How well do first-principles methods describe LaIr5 (P6/mmm)?

Volume: calculated: optB86b-vdW 17.82 Å³/atom; vdW-DF-C09 17.52 Å³/atom; PET-OMat-S (machine-learned potential) 18.08 Å³/atom; CHGNet 0.3.0 (machine-learned potential) 18.16 Å³/atom; revTPSS 17.52 Å³/atom; LAK 18.4 Å³/atom; vdW-DF2 19.57 Å³/atom; r²SCAN+SOC 17.83 Å³/atom; SevenNet-0 (machine-learned potential) 18.19 Å³/atom; r2SCAN 17.79 Å³/atom; PW91 18.07 Å³/atom; PBEsol 17.51 Å³/atom; r²SCAN+rVV10 17.61 Å³/atom; PBE 18.1 Å³/atom | expt.: 17.68 Å³/atom (diffraction); 17.63 Å³/atom (diffraction)
Band gap: calculated: PBE 0.00 eV; vdW-DF2 0.00 eV; WC 0.00 eV; revTPSS 0.00 eV; MS2 0.00 eV; r2SCAN 0.00 eV; r²SCAN+SOC 0.00 eV; LDA 0.00 eV; optB86b-vdW 0.00 eV; LAK 0.00 eV; vdW-DF-C09 0.00 eV; PBEsol 0.00 eV; r²SCAN+rVV10 0.00 eV; PW91 0.00 eV | expt.: 0 eV (D2d, a metal, no gap)
Lattice constant c: calculated: PBEsol 4.292 Å; PBE 4.334 Å; r2SCAN 4.305 Å | expt.: 4.213 Å (diffraction); 4.203 Å (diffraction)
Lattice constant a: calculated: r2SCAN 5.351 Å; PBE 5.382 Å; PBEsol 5.317 Å | expt.: 5.385 Å (diffraction)